Calculated properties

compound, space group, case, functional, remark, result, measured
BaCuYSe₃, "P2₁/m, No. 11", on the lattice of BaCuBiSe3, HSEsol, -, calculated band gap 1.48 eV, -
Ta₂TiN₃, "Amm2, No. 38", -, SevenNet-0 (machine-learned potential), -, bulk modulus 319 GPa, -
Ba₂FeTaO₆, "Fm3̄m, No. 225", -, PBE0, not the ground state, net moment 0.50 μB/atom, -
MgHg₂S₃, "Immm, No. 71", -, DFT-PBEsol, without LO-TO splitting, top optical phonon 256 cm-1, -
HfRu2Ge, P4/mmm, -, DFT (r2SCAN), -, volume 15.0 Å³/atom, -
MnSe, "R3̄m, No. 166", -, DFT-PBEsol, -, volume 18.6 Å³/atom, MnSe (P63mc): volume = 24.70 Å³/atom (diffraction)
Mg₄Hg₂Se₄TeS, "Cm, No. 8", -, DFT-PBEsol, -, shear modulus (Hill average) 13.83 GPa; Young's modulus (Hill average) 37.70 GPa; Poisson's ratio (Hill average) 0.363; longitudinal speed of sound in a polycrystal 3.618 km/s; transverse speed of sound in a polycrystal 1.676 km/s, -
LiIn5, P4/mmm, -, PET-OMat-S (machine-learned potential), -, lowest optical phonon at the zone centre (negative if imaginary) 14.07 cm⁻¹, -
TaTiWMo, "F4̄3m, No. 216", -, DFT (r2SCAN), -, bulk modulus 218 GPa, -
half-Heusler TiPtGe, "F4̄3m, No. 216", "+2% uniaxial strain along [111], other dimensions held", hybrid DFT (HSE06), -, calculated band gap 1.55 eV, -
RbCO3, R-3c, -, PET-OMat-S (machine-learned potential), -, lowest optical phonon at the zone centre (negative if imaginary) 46.35 cm⁻¹, -
NaGaGeO₄, "I4̄, No. 82", -, DFT (r2SCAN), -, hole mass (harmonic mean over directions) 2.620 m_e, -
w-BN, P63mc, +2.25% shear strain between [1-100] and [11-20], DFT-PBEsol, without LO-TO splitting, top optical phonon 1118 cm-1, "unstrained BN (hexagonal, AA' stacking, P63/mmc): highest zone-centre phonon = 1366 cm⁻¹ (Raman spectroscopy)"
CaMg₂Te₃, "Immm, No. 71", -, MS-B86bl, -, mean electron mass 0.38 m_e, -
SrAlSi2, P-3m1, -, SevenNet-l3i5 (machine-learned potential), -, lowest optical phonon at the zone centre (negative if imaginary) 60.47 cm⁻¹, -
Al₃PSb₂, "P3m1, No. 156", -, PET-OMat-S+D3(BJ) (machine-learned potential), -, volume 26.0 Å³/atom, -
Zr2ZnAgIn2, P-6m2, -, r2SCAN+SOC, -, volume 20.0 Å³/atom, -
ordered GaTe₀.₅S₀.₅, "P6₃mc, No. 186", "+2.4% biaxial strain in the (0001) plane, other dimensions held", HSE06+D3, -, calculated band gap 1.41 eV, -
RbKHgP, P63mc, on the lattice of RbKNaP, HISS, -, density of states within about 0.2 eV of the Fermi level 0.584 states/eV per atom, -
Rh₃Pt, "I4/mmm, No. 139", -, DFT (r2SCAN), -, energy of formation -0.02 eV/atom, -
Cs₄H₃Br, "Pmmm, No. 47", -, DFT (LDA), -, shear modulus (Hill average) 7.02 GPa; Young's modulus (Hill average) 17.85 GPa; Poisson's ratio (Hill average) 0.271; longitudinal speed of sound in a polycrystal 2.429 km/s; transverse speed of sound in a polycrystal 1.362 km/s; elastic Debye temperature 139.7 K, -
Cu₂Al₃, "P3̄m1, No. 164", +3.6% shear strain between [11-20] and [0001], hybrid DFT (HSE06), -, lowest optical phonon at the zone centre (negative if imaginary) 121.7 cm⁻¹, -
Ti₂Te, "P6₃/mmc, No. 194", on the lattice of Pt2Te, AM05, -, calculated band gap 0.00 eV, -
RbC2O2, C2/m, -, DFT (LDA), doubtful: it relaxed to a cell whose proportions differ from the given one's by over 8%, volume 15.0 Å³/atom, -
Mo₂Ru₄AgAl, "R3̄m, No. 166", -3.6% uniaxial strain along [0001], DFT (r2SCAN), without LO-TO splitting, top optical phonon 403 cm-1, -
Ca2La4Mn2ON, I4/mmm, -, DFT (r2SCAN), -, lowest optical phonon at the zone centre (negative if imaginary) -33.31 cm⁻¹, -
MgHgTe2, P3m1, at 3 GPa, DFT-PBEsol, -, lowest optical phonon at the zone centre (negative if imaginary) 15.63 cm⁻¹, -
Sr₂SnTe₃, "Immm, No. 71", -, PET-OMAD-S (machine-learned potential), -, energy of formation -1.23 eV/atom, -
alpha-V₂O₅, -, +3% uniaxial strain along [010], MACE-MPA-0 (machine-learned potential), doubtful: it relaxed to a cell whose proportions differ from the given one's by over 8%, "energy relative to the unstrained cell 3.637 meV/atom; uniaxial stress, positive in tension 2.747 GPa", -
CoNi₂Ga₃, "P4/mmm, No. 123", at 8 GPa, DFT (LDA), -, density of states within about 0.2 eV of the Fermi level 0.528 states/eV per atom, -
MoP, "Fm3̄m, No. 225", -, hybrid DFT (HSE06), -, density of states within about 0.2 eV of the Fermi level 0.904 states/eV per atom; mean Fermi velocity 5.590 10⁵ m/s, -
BaZrN₂, "P4/nmm, No. 129", -, DFT (r2SCAN), doubtful, lattice thermal conductivity along the c axis at 300 K 4.157 W/(m K), -